When SnSi2 (space group I4/mmm, no. 139) is calculated with DFT (r2SCAN), the electronic DOS in a window of about ±0.2 eV centered on the Fermi energy is 0.448 states/eV per atom and the average v_F is 12.26 10⁵ m/s.

When PVO4 (space group Cmmm) is calculated with PBE+U, the magnetic moment is 0.00 μB/atom.

When As2Se3 (space group C2/m) is calculated with hybrid DFT (HSE06), the theoretical minimum vertical band gap is 1.113 eV. As measured, As2Se3 (phase not stated) has a smallest direct gap of 2.2 eV (single crystal, optical absorption and photoconduction).

When GaBNAs (space group P-6m2) (-1% uniaxial strain along [11-20]) is calculated with DFT (LDA) (remark: without LO-TO splitting), the highest Γ-point phonon frequency is 938 cm^-1.

When Ta5N6 (space group P6_3/mcm, no. 193) (uniaxially strained by +1% along [11-20]) is calculated with PET-OMAD-S (machine-learned potential), the volume is 10.9 Å³ per atom. Experimentally, unstrained Ta5N6 (P63/mcm) has a volume of 10.92 Å³/atom (diffraction).

We ran PET-OMat-S (machine-learned potential) on CrCo2 (space group I4/mmm, no. 139) and found that its min. optical phonon freq. at Γ (imag. as negative) is 180.0 cm^-1.

When nickel diselenide (space group Pa-3, no. 205) is calculated with MACE-MPA-0 (machine-learned potential), the volume is 17.3 Å³ per atom. Experiment gives it a volume of 17.65 Å³/atom (diffraction).

When 2H-carborundum (+0.5% (0001) biaxial strain) is calculated with Tersoff (force field), the strain energy per atom is 0.948 meV/atom and the mean biaxial stress (tension positive) is 2.984 GPa.

When HfSiC2 (space group P6_3mc, no. 186) (+0.5% (10-10) biaxial strain) is calculated with DFT (PBEsol), the strain energy per atom is 0.615 meV/atom and the mean biaxial stress (tension positive) is 1.568 GPa.

When Pb2HfTiO6 (space group I4/m, no. 87) (-2.25% (001) biaxial strain) is calculated with PW91, the theoretical minimum vertical band gap is 2.241 eV.

When nickel thiophosphate (space group C2/m, no. 12) is calculated with PBE+D3(BJ), the lattice parameter a is 5.748 angstrom, the lattice parameter b is 9.961 angstrom, the c is 6.446 angstrom, the theoretical density is 3.499 g/cm3, the avg. NN distance r_NN is 2.112 angstrom and the cell angle beta (conventional cell) is 107.1 deg. In the lab, NiPS3 (C2/m) shows a = 5.816, b = 10.074, c = 6.621 Å (monoclinic layered, single crystal, 293 K, single-crystal XRD, on the paper's own axes).

We ran PET-MAD-S 1.6 (machine-learned potential) on ordered Sn0.25Si0.75 (space group P-4m2, no. 115) (shear strain of +5.4% between the [100] and [001] directions) and found that its strain energy per atom is 11.81 meV/atom and its shearing stress is 2.955 GPa.

When Ba2TiTaO6 (space group P4/mmm, no. 123) (-2.25% (001) biaxial strain) is calculated with MACE-MPA-0 (machine-learned potential), the volume is 13.5 Å³ per atom.

We ran GFN1-xTB (tight binding) on GaAl2As3 (space group Imm2, no. 44) and found that its min. optical phonon freq. at Γ (imag. as negative) is 61.33 cm^-1.

When a 2D form of ordered Sn0.5Ge0.5Se2 (isotropic in-plane strain of -1.2%) is calculated with SCAN, the electron affinity (EA) is 5.47 eV.

When cubic zinc(II) sulfide (-1.2% (001) biaxial strain) is calculated with DFT (PBE), the m_e* is 0.17 m0. When unstrained ZnS (cubic, F-43m) is measured, the electron mass is 0.34 m_e.

We ran DFT (PBE) on TaNbN2 (space group C2) and found that its lattice parameter a is 4.117 angstrom, its lattice parameter b is 10.30 angstrom, its c is 6.509 angstrom, its theoretical density is 11.49 g/cm3, its avg. NN distance r_NN is 2.218 angstrom and its cell angle beta (conventional cell) is 108.4 deg.

We ran PBE+D3(BJ) on a 2D form of bismuth trisulfide (lattice fixed to that of Bi2Se3) and found that its VBM depth below vacuum is 6.48 eV.

We ran GLLB-SC on Hf3SnS8 (space group P-3m1, no. 164) and found that its theoretical minimum vertical band gap is 2.562 eV.

When Ca3Cu2O4Cl2 (space group I4/mmm, no. 139) (uniaxially strained by +2.4% along [001]) is calculated with DFT (r2SCAN), the electronic DOS in a window of about ±0.4 eV centered on the Fermi energy is 0.136 states/eV per atom, the strain energy per atom is 0.906 meV/atom and the uniaxial tensile stress (negative in compression) is 0.726 GPa.

We ran DFT (PBEsol) on hexagonal Na3Sb (space group P63/mmc) (+2% uniaxial strain along [1-100]) and found that its theoretical energy gap is 0.38 eV. As measured, unstrained Na3Sb (α, P63/mmc) has a band gap of 1.1 eV.

We ran WC on zirconium orthogermanate (space group Cmmm, no. 65) and found that its m_e* is 0.35 m0.

We ran DFT (LDA) on NaBi2 (space group Fd-3m, no. 227) (remark: doubtful) and found that its electronic DOS in a window of about ±0.2 eV centered on the Fermi energy is 0.612 states/eV per atom.

We ran PBE+U on EuCo2Cd3 (space group Cmcm, no. 63) and found that its maximum atom-resolved spin moment is 6.790 Bohr magnetons.

We ran rev-vdW-DF2 on tolbachite (cupric chloride) and found that its min. optical phonon freq. at Γ (imag. as negative) is 91.45 cm^-1.

We ran DFT (PBE) on ordered GaP0.5As0.5 (space group P3m1, no. 156) and found that its theoretical density is 4.580 g/cm3, its avg. NN distance r_NN is 2.414 angstrom, its lattice parameter a is 3.964 angstrom, its c is 6.537 angstrom and its average nearest-neighbor distance at the 4-coordinate Ga site is 2.436 angstrom.

When LN (space group P2_1/c, no. 14) (uniaxially strained by +1.5% along [010]) is calculated with DFT (PBEsol), the strain energy per atom is 0.902 meV/atom and the uniaxial tensile stress (negative in compression) is 1.683 GPa.

We ran PET-OMAD-S (machine-learned potential) on ordered Mg0.4Zn0.6O (space group R-3m, no. 166) (uniaxially strained by +2% along [11-20]) and found that its volume is 9.7 Å³ per atom.

When cubic lanthanum orthoferrite is calculated with DFT (r2SCAN), the electronic DOS in a window of about ±0.2 eV centered on the Fermi energy is 0.311 states/eV per atom, the DOS spin polarization near E_F is -37.91 % and the maximum atom-resolved spin moment is 3.568 Bohr magnetons. In experiments on LaFeO3 (Pnma), the ordered moment is 4.65 μB (for Fe, 43 K, neutron powder diffraction).

We ran DFT (PBE) on Pt3Hg3Ga2 (space group Pm, no. 6) and found that its formation energy from the elements is -0.18 eV atom⁻¹.

We ran DFT (PBE) on SrMnS3 (space group P63mc) and found that its maximum atom-resolved spin moment is 2.773 Bohr magnetons.

When NbSiP (space group P4/nmm, no. 129) is calculated with DFT (PBEsol), the min. optical phonon freq. at Γ (imag. as negative) is 107.9 cm^-1.